Simulation summary

Rb2NiBrCl2I (Amm2); HSE06; ρ 3.272 g/cc; average nearest-neighbor distance 2.621 Å; a 4.574 Å; b lattice parameter 11.43 Å; unit cell dimension c 9.849 Å; average distance from the Ni site to its 4 nearest neighbors 2.325 Å
rock-salt PY; r2SCAN; mean atomic volume 22.9 Å³ per atom; vs measured: volume 22.69 Å³/atom (diffraction)
AlAs5B2Ga2 (Cm), Cm configuration, 50% heteroatomic pairs; PBEsol; mean atomic volume 18.8 Å³ per atom
Cu2GeP4Pb (I-4); PBEsol; formation energy from the elements 0.05 eV per atom
IrPtRu4W2 (C2), ordered, space group C2; HISS; computed band gap Eg 0.00 eV
As2CuSrZn (C2); vdW-DF2; N(E) within ~0.4 eV of EF 0.359 states/eV per atom
A15 V3Sn (Pm-3n), -1.5% biaxial strain in the (111) plane, other dimensions held; WC (remark: doubtful: the average over energy may be far from the value at the Fermi level itself, and can even change the other way); N(E) within ~0.2 eV of EF 1.579 states/eV per atom
Nb3Pd (Pm-3n); HSE06; ν_VRH 0.317; polycrystalline longitudinal elastic wave velocity vl 5.824 km s⁻¹; transverse acoustic velocity vT in polycrystalline form 3.017 km s⁻¹; θD^el 389.9 K
Lu2STe (R-3m); PBEsol; compression modulus 87 GPa
Pd6SbTe2 (I4mm), +1% biaxial strain in the (001) plane; r2SCAN; mean atomic volume 19.3 Å³ per atom
BiS3ScSe2Sn2 (Cm), biaxially strained by +3.6% in the (001) plane; PET-OMat-S (machine-learned potential); mean atomic volume 29.0 Å³ per atom
Li2HgSiSe3Te (Cc); MACE-MPA-0 (machine-learned potential); transverse acoustic velocity vT in polycrystalline form 1.580 km s⁻¹; θD^el 175.9 K
Pd2NiSn (P4/nmm); PBEsol; lowest optical phonon frequency at Γ (imaginary shown as negative) 89.69 cm⁻¹
C2Cr3N4Ta3 (P3m1); MS-B86bl; N(E) within ~0.4 eV of EF 0.368 states/eV per atom; spin polarisation near the Fermi level 24.26 %; maximum atom-resolved spin moment 2.845 μ_B
Ge4La4SiSn (P4/m); r2SCAN (remark: doubtful); N(E) within ~0.2 eV of EF 0.426 states/eV per atom
Nb3S4Se4Ti (P3m1), under 6 GPa; LDA; N(E) within ~0.4 eV of EF 0.619 states/eV per atom; maximum atom-resolved spin moment 0.000 μ_B
Ag3CuIn4Te8 (P-4); PET-OMat-S+D3(BJ) (machine-learned potential); formation energy from the elements -0.19 eV per atom
HgPb3Se4 (P1); HSE06; computed band gap Eg 1.01 eV
O6ScY3 (R3); AK13 (remark: doubtful); orientationally averaged effective hole mass (harmonic average) 2.811 m_0
tetragonal O7Ru2Sr3, biaxially strained by -0.8% in the (001) plane; PBEsol; net magnetization 0.17 μB per atom
HfMo3N6Ti2 (P3m1); MACE-MPA-0 (machine-learned potential); lowest optical phonon frequency at Γ (imaginary shown as negative) 64.72 cm⁻¹
Bi (Pnma); optPBE-vdW (remark: doubtful); mean atomic volume 35.6 Å³ per atom; vs measured: Bi (R-3m): volume 35.38 Å³/atom (diffraction)
Ga8RuU2 (P4/mmm), uniaxial strain ε = +2.4% along [001]; PBEsol (remark: not the ground state; doubtful); net magnetization 0.33 μB per atom
Cu2IrMn3Si6 (C2/m); r²SCAN+rVV10; formation energy from the elements -0.05 eV per atom